Computed values

formula & symmetry & system & theory & remark & calculated E$_{gap}$ [eV] & experimental value \\
\hline
ZrS3 & Cmcm & at 4.5 GPa & HSE06+D3(BJ) & - & 1.56 & ZrS3 (P21/m) at ambient pressure: band gap = 2.0 eV (roughly, at an unstated temperature) \\
YCr4C4 & I4/m & - & vdW-DF2 & - & 0.00 & - \\
Mn$_3$Ga$_2$Si & Cmmm & in the Mn$_3$Al$_2$Si lattice & HSEsol & - & 0.00 & - \\
BaAs$_2$Cl$_8$ & C2/m & - & MN15 & - & 5.57 & - \\
CuAlGaTe4 & P222 & - & LAK & - & 0.00 & - \\
Zr$_4$FeN$_2$ & Cmcm & alternating spin-up and spin-down (001) planes & HSEsol & - & 0.00 & - \\
Li$_2$SiTe$_3$ & Imm2 & - & DFT-LDA & doubtful: the gap is so narrow that the bands may be crossed or inverted & 0.11 & - \\
Sn$_4$Hg$_2$S$_3$Te$_3$ & Pm & at 3 GPa & HLE17 & - & 0.88 & - \\
Y3NiZn2Al3 & P-62m & +2% uniaxial strain along [0001] & DFT (PBEsol) & - & 0.00 & - \\
Mg$_3$BN$_3$ & P4/mmm & +0.5% [001] uniaxial strain & evGW0@r2SCAN & - & 1.99 & - \\
CdS & R-3m & - & M06-SX & - & 2.10 & CdS (P63mc): band gap = 2.58 eV (at 1.3 K) \\
α-CF$_4$ & - & - & CAM-B3LYP & - & 14.94 & - \\
Ni$_3$GaC & Pm-3m & - & DFT (PBEsol) & - & 0.00 & - \\
C$_{24}$H$_{20}$ClNO$_2$S$_2$ & P-1 & - & M08-SO & - & 3.27 & - \\
ThTeF$_2$ & Pmmn & - & HSE06 hybrid DFT & - & 2.13 & - \\
Ca2CdPBi & Cmc21 & -0.75% uniaxial strain along [100] & r2SCANh & - & 0.98 & - \\